Q: What does r²SCAN give for CuIr3SiS7 in P63, No. 173?
A: The formation energy from the elements is -0.3 eV/atom.

Task: estimate the HSE result for Fr5Pb2F9 in R32.
Answer: calculated minimum direct band gap 4.44 eV

Task: estimate the r²SCAN result for CaZn2Al2 in I4/mmm, No. 139.
Answer: shear modulus 42 GPa and E-modulus 105 GPa

Task: estimate the HSE result for TlMg2Br6 in P-1, No. 2.
Answer: calculated minimum direct band gap 2.31 eV

Q: What does r²SCAN+U give for Mg2NiCo2O5 in P-1, No. 2?
A: The calculated VBM–CBM gap is 3.0 eV.

Task: estimate the r²SCAN+rVV10 result for Rb2NaTmCl6 in Fm-3m, No. 225.
Answer: ρ 3.34 g/cc and energy relative to competing phases -9 meV per atom

Q: What does GGA-PBEsol give for K2TlRhF6 in R3?
A: The ρ is 4.85 g/cc.

Q: What does r²SCAN give for Hf2C in Fd-3m, No. 227?
A: The formation energy from the elements is -0.8 eV/atom.

Task: estimate the GGA-PBE result for Cs5K5Te2Se3 in I-4m2.
Answer: atomic volume 48 Å³ per atom

Task: estimate the r²SCAN result for Ag2VO4 in Imma.
Answer: atomic volume 13 Å³ per atom

Task: estimate the r²SCAN+U result for K2NaNi3O6 in C2/m.
Answer: atomic volume 11 Å³ per atom

Task: estimate the r²SCANh result for BaPb2TeO6 in C2/m, No. 12.
Answer: formation energy from the elements -1.6 eV/atom

Q: What does GGA-PBE give for PrIrAl4Si2 in P4/mmm, No. 123 (remark: 4f moments left out)?
A: The total magnetic moment per atom is 0.0 μ_B/atom.

Q: What does r²SCAN+rVV10 give for elpasolite Cs2NaLaCl6 in Fm-3m, No. 225?
A: The atomic volume is 32 Å³ per atom.

Task: estimate the r²SCAN+rVV10 result for SrAs2O6 in P-31m, No. 162.
Answer: ρ 4.99 g/cc, energy relative to competing phases -97 meV per atom and energy of cohesion 4.79 eV/atom

Q: What does r²SCAN give for MnNi6Al in Fm-3m?
A: The site magnetic moment (max.) is 3.48 Bohr magnetons, the saturation magnetization is 0.82 T and the absolute value of the spin polarization at E_F is 22 %.
Experiment gives MnNi6Al (alloy, Pm-3m) a saturation moment per atom of 0.4662 μB (vibrating sample magnetometer down to 4.2 K).